{"compound": "cubic Co", "space_group": "Fm-3m", "system": "neutral hydrogen interstitial, 27-atom supercell", "method": "LAK", "density of states N(E) averaged over approximately EF ± 0.4 eV [states/eV per atom]": 0.584, "spin polarization near EF [%]": -64.79, "total spin moment ms of the cell [Bohr magnetons]": 49.47, "max. atomic spin moment ms [Bohr magnetons]": 1.913}
{"compound": "hexagonal ordered Ta0.5Nb0.5N (11-20) surface", "space_group": "P-6m2", "system": "t_film = 5.9 Å", "method": "r²SCAN+SOC", "remark": "doubtful: it includes the strain energy of another functional's geometry", "surface energy per unit area [J/m^2]": 2.78}
{"compound": "GeP", "system": "arsenic substituting for germanium (site 3 of 3) in a sheet, substitution level 1/18", "method": "PBE+D3", "ionisation energy [eV]": 4.48}
{"compound": "Ta2AsP", "space_group": "Imm2", "system": "(010) surface, 10.2 Å film", "method": "PBEsol", "mean nearest-neighbour (NN) spacing [Å]": 2.515, "slab thickness between the outermost nuclei [Å]": 8.840, "shortest interatomic distance [Å]": 2.460}
{"compound": "orthorhombic ordered Ge0.5Si0.5O2 (1 1 0) surface", "space_group": "C222_1", "system": "t_film = 10.0 Å", "method": "r2SCAN", "surface energy per unit area [J/m^2]": 1.26}
{"compound": "tetragonal MgCu2ZrC2", "space_group": "P4/mmm", "method": "MACE-MPA-0 (machine-learned potential)", "formation enthalpy [eV/atom]": 0.06}
{"compound": "rhombohedral In2Sc2Cd2O7N", "space_group": "R3m", "system": "far configuration", "method": "LDA", "total spin moment ms of the cell [Bohr magnetons]": 1.998, "max. atomic spin moment ms [Bohr magnetons]": 0.463}
{"compound": "monoclinic ordered Mg0.4Cd0.6Te", "space_group": "Cm", "system": "neutral tellurium vacancy defect (site 3 of 5), 30-atom supercell, elemental reference states", "method": "r2SCAN", "E_f [eV]": 4.16}
{"compound": "monoclinic ZrSiO4", "space_group": "P2", "experiment": "ZrSiO4 (I41/amd): volume = 10.94 Å³/atom (diffraction)", "method": "rigid-ion Morse (force field)", "cell volume per atom [Å³/atom]": 17.0}
{"compound": "vacancy-ordered double perovskite Cs2PbCl6", "space_group": "Fm-3m", "experiment": "volume = 31.57 Å³/atom (diffraction)", "method": "PBE", "cell volume per atom [Å³/atom]": 35.0}
{"compound": "C49 ZrSi2", "method": "r2SCAN", "density of states N(E) averaged over approximately EF ± 0.2 eV [states/eV per atom]": 0.194}
{"compound": "ZnSnN2", "space_group": "P-6m2", "system": "(11-20) surface, 5.4 Å film", "method": "MACE-MPA-0 (machine-learned potential)", "surface energy per unit area [J/m^2]": 1.08}
{"compound": "trigonal Cd2Hg2SeTe3", "space_group": "P3m1", "system": "iodine substituting for selenium, substitution level 1/4", "method": "LDA", "remark": "doubtful: the moment doesn't fit the electron count, so bands are partly filled on this k-mesh", "total spin moment ms of the cell [Bohr magnetons]": 0.556, "max. atomic spin moment ms [Bohr magnetons]": 0.043}
{"compound": "InTe", "space_group": "P63/mmc", "system": "sheet, 2 layers", "method": "r2SCAN", "ionisation energy [eV]": 5.28}
{"compound": "trigonal In2CS (11-20) surface", "space_group": "P3m1", "system": "t_film = 5.7 Å", "method": "LDA", "remark": "doubtful: it includes the strain energy of another functional's geometry", "surface energy per unit area [J/m^2]": 1.05}
{"compound": "tetragonal Ti2CdPb", "space_group": "I4/mmm", "system": "neutral titanium-on-cadmium antisite, 32-atom supercell, elemental reference states", "method": "PBE", "E_f [eV]": 0.13}
{"compound": "trigonal Al2NP (11-20) surface", "space_group": "P3m1", "system": "t_film = 7.0 Å", "method": "PBE", "mean nearest-neighbour (NN) spacing [Å]": 1.976, "slab thickness between the outermost nuclei [Å]": 6.397, "shortest interatomic distance [Å]": 1.820}
{"compound": "cubic LiI (0 0 1) surface", "space_group": "Fm-3m", "system": "t_film = 5.9 Å", "method": "PBEsol", "surface energy per unit area [J/m^2]": 0.10}
{"compound": "W2MoTe2S2Se2", "system": "nanosheet", "method": "PBEsol", "conduction band minimum below the vacuum level [eV]": 3.59}
{"compound": "InAlP2", "space_group": "P-4m2", "system": "neutral In-on-Al antisite, 32-atom cell, from the pure elements", "method": "PBEsol", "E_f [eV]": 0.72}
{"compound": "GeSi2C2Sn", "space_group": "Cm", "system": "neutral Sn-on-Ge antisite, 36-atom cell, from the pure elements", "method": "LDA", "E_f [eV]": 1.28}
{"compound": "tetragonal InSb", "space_group": "I-4m2", "system": "lead substituting for indium, doped with 6.25% lead and biaxially strained by +1.5% in the (001) plane", "method": "LDA", "calculated E_LUMO − E_HOMO [eV]": 0.000}
{"compound": "orthorhombic ordered Sn0.1875Si0.3125Ge0.5", "space_group": "Pmm2", "system": "antimony substituting for silicon (site 3 of 4), substitution level 1/10", "method": "PET-OMat-S (machine-learned potential)", "substitution energy [eV]": 0.39}
{"compound": "B19 MoIr (1 0 0) surface", "space_group": "Pmma", "system": "t_film = 13.4 Å", "method": "PBE", "surface energy per unit area [J/m^2]": 2.47}
{"compound": "rhombohedral InAlO3", "space_group": "R3c", "method": "PBE", "incompressibility [GPa]": 167}
{"compound": "hexagonal ThCd3 (0001) surface", "space_group": "P6_3/mmc", "system": "t_film = 7.3 Å", "method": "PBEsol", "vacuum work function [eV]": 3.63}
{"compound": "Hf3TaW2N6", "space_group": "P-6", "method": "PBE", "cell volume per atom [Å³/atom]": 11.7}
{"compound": "trigonal ZnIn6GeN8", "space_group": "P3m1", "system": "neutral nitrogen vacancy defect (site 2 of 4), 32-atom supercell", "method": "PBE", "max. displacement of host atoms [Å]": 0.050}
{"compound": "diamond cubic Si", "space_group": "Fd-3m", "system": "(111) surface, 9.5 Å film, hydrogen-capped", "experiment": "bulk Si (Fd-3m): smallest direct gap = 3.4 eV (298 K, at Γ)", "method": "PBE", "calculated smallest direct gap [eV]": 1.747}
{"compound": "trigonal Si5C3", "space_group": "P3m1", "method": "PBE", "mass per unit volume [g cm⁻³]": 2.960, "mean nearest-neighbour (NN) spacing [Å]": 1.909, "length of lattice vector a [Å]": 3.207, "unit-cell edge length c [Å]": 11.12, "average nearest-neighbor distance around C (CN = 4) [Å]": 1.935, "average nearest-neighbor distance around Si (CN = 4) [Å]": 2.067}
{"compound": "monoclinic ordered Cd0.25Mg0.75Te", "space_group": "Pm", "method": "LDA", "formation enthalpy [eV/atom]": -0.70}
{"compound": "orthorhombic InGaSTe (1 0 0) surface", "space_group": "Pmn2_1", "system": "t_film = 8.2 Å", "method": "PBE", "conduction band minimum below the vacuum level [eV]": 4.88}